1. Ni<sub>3</sub>Ru<sub>2</sub>Ir<sub>4</sub> (space group C2/m, No. 12): HSE06 calculated bandgap 0.00 eV
2. Cs<sub>3</sub>Gd(PO<sub>4</sub>)<sub>2</sub> (space group P2<sub>1</sub>, No. 4): HSE06 calculated bandgap 6.18 eV
3. NiAsS (space group Pmn21): HSE06 calculated bandgap 0.00 eV
4. Sr<sub>3</sub>Rh<sub>6</sub>As<sub>5</sub> (space group Pmmn, No. 59): r2SCAN calculated bandgap 0.00 eV
5. AgRhCl4 (space group C2/m): HSE06 calculated bandgap 1.91 eV
6. FeNi<sub>6</sub>As (space group P4/mmm, No. 123): r2SCAN calculated bandgap 0.00 eV
7. Cs<sub>3</sub>NaV<sub>2</sub>Cl<sub>9</sub> (space group C2/m, No. 12): r2SCAN+U+rVV10 calculated bandgap 0.17 eV
8. Hg3AsO4 (space group P21/c): HSE06 calculated bandgap 1.66 eV
9. alpha-lithium iodate: GW (G₀W₀@r2SCAN) calculated bandgap 6.26 eV [experimental value: band gap 4.43 eV (experimental indirect gap at room temperature)]
10. Hg<sub>2</sub>SeAt (space group C2, No. 5): r2SCAN+rVV10 calculated bandgap 1.22 eV
11. CeRuB2 (space group Pnma, #62): r2SCAN calculated bandgap 0.00 eV
12. TlGeCl2F (space group P21/m): HSE06 calculated bandgap 4.03 eV